How well do first-principles methods describe (N2H5)(H2PO4) (P212121)?

Volume: calculated: r²SCAN+rVV10 8.03 Å³/atom | measured: 8.42 Å³/atom (diffraction)